strontium orthostannate [Cmce], Rb(Sr), 1/8 substitution by HSE06 hybrid DFT => computed widest gap near the Fermi level 2.203 eV, computed gap between filled and empty levels 2.203 eV, net spin moment of the cell 1 μB, largest spin moment on one atom 0.633 μB [measured: undoped Sr2SnO4 (Cmce): optical gap 4.6 eV (roughly, at an unstated temperature, by optical absorption)]
rhombohedral KNbO3 [R3m], Ni substituting for Nb, 25% Ni by GGA-PBEsol (remark: doubtful: the moment doesn't fit the electron count, so bands are partly filled on this k-mesh) => computed widest gap near the Fermi level 1.116 eV, computed gap between filled and empty levels 0.000 eV
Zn5MgS3Se3 [Cm], P(S) (next to 2 Mg and 2 Zn), P doping level: 11.1% by GGA-PBEsol (remark: doubtful: the moment doesn't fit the electron count, so bands are partly filled on this k-mesh) => computed widest gap near the Fermi level 1.564 eV, computed gap between filled and empty levels 0.000 eV
CrGa2AlO6 (chromium gallium aluminum oxide) [R3] by r²SCAN-L => computed widest gap near the Fermi level 2.842 eV, computed gap between filled and empty levels 2.842 eV
calcium scandate [I41/amd], Se(O), 1/16 substitution by HSE06 hybrid DFT => computed widest gap near the Fermi level 4.117 eV, computed gap between filled and empty levels 4.117 eV
Ge5Si7 [P2] by HSE06 hybrid DFT => computed widest gap near the Fermi level 1.043 eV, computed gap between filled and empty levels 1.043 eV
CaMnGe2O7 [C2], Pb substituting for Ge, 1 in 6 by HSE06 hybrid DFT => computed widest gap near the Fermi level 2.791 eV, computed gap between filled and empty levels 2.791 eV, net spin moment of the cell 9 μB, largest spin moment on one atom 2.721 μB
Ba4PtO6 (barium platinum oxide) [R-3c], Ba(i)^0, 44-atom host supercell by evGW@r²SCAN => computed widest gap near the Fermi level 2.839 eV, computed gap between filled and empty levels 2.839 eV
HgCd4SeTe4 [Cm], Hg(Cd)^0 (next to 4 Te), 30-atom host supercell by HSE06 hybrid DFT => computed widest gap near the Fermi level 0.923 eV, computed gap between filled and empty levels 0.923 eV
CsZn4As3 (cesium zinc arsenide) [P4/mmm] by r²SCAN0+SOC => computed widest gap near the Fermi level 1.398 eV, computed gap between filled and empty levels 1.398 eV
LiSrCuF6 (lithium strontium copper fluoride) [P312] by r2SCAN meta-GGA => computed widest gap near the Fermi level 5.120 eV, computed gap between filled and empty levels 2.110 eV
Lu2TaNbO8 (lutetium tantalum niobium oxide) [P2], Sc(Lu) (site 2 of 2), 1/4 substitution by r²SCAN+rVV10 => computed widest gap near the Fermi level 4.184 eV, computed gap between filled and empty levels 4.184 eV
CuSi2P3 [Cm], Se(P) (next to 2 Cu and 2 Si), 1/15 substitution by HSE06 hybrid DFT => computed widest gap near the Fermi level 0.321 eV, computed gap between filled and empty levels 0.000 eV
WMo2S5Te [P3m1], Se substituting for Te, 1 in 7 by GFN1-xTB (tight binding) (remark: doubtful: it relaxed to a cell whose proportions differ from the given one's by over 8%) => computed widest gap near the Fermi level 0.359 eV, computed gap between filled and empty levels 0.359 eV
Mg3MnN3 (magnesium manganese nitride) [Cmcm], C(N) (6-fold site), 1/12 substitution by r2SCAN meta-GGA => computed widest gap near the Fermi level 0.603 eV, computed gap between filled and empty levels 0.603 eV
Pb4SSe3 [Pmm2] by SCAN+rVV10 => computed widest gap near the Fermi level 0.455 eV, computed gap between filled and empty levels 0.455 eV
strontium monofluorophosphate [P21/c], O(i)^0, 24-atom host supercell by HSE06 hybrid DFT => computed widest gap near the Fermi level 6.800 eV, computed gap between filled and empty levels 6.800 eV
Zn2SSe [Pmc21], neutral Zn vacancy (site 1 of 4), 32-atom cell by HSE06 hybrid DFT => computed widest gap near the Fermi level 1.935 eV, computed gap between filled and empty levels 0.000 eV, largest spin moment on one atom 0.320 μB
MgScAg2F7 (magnesium scandium silver fluoride) [Imm2], Cl(F) (site 1 of 6), 1/28 substitution by DD-RSH-CAM => computed widest gap near the Fermi level 7.051 eV, computed gap between filled and empty levels 7.051 eV
Ba6ZrS8 [Fm-3m] by HSE06 hybrid DFT => computed widest gap near the Fermi level 3.192 eV, computed gap between filled and empty levels 3.192 eV
Cu2SnBr6, sheet by r2SCAN meta-GGA => computed widest gap near the Fermi level 2.786 eV, computed gap between filled and empty levels 0.596 eV
AcOH [R-3m], neutral Ac vacancy, 24-atom cell by r2SCAN meta-GGA => computed widest gap near the Fermi level 3.433 eV, computed gap between filled and empty levels 0.000 eV
MgHg3Zn2S6 (magnesium mercury zinc sulfide) [Cm], Ga(Zn) (site 1 of 2), 1/6 substitution by r2SCAN meta-GGA => computed widest gap near the Fermi level 0.989 eV, computed gap between filled and empty levels 0.000 eV
LaTiNbO6 [C2] by SOGGA => computed widest gap near the Fermi level 3.361 eV, computed gap between filled and empty levels 3.361 eV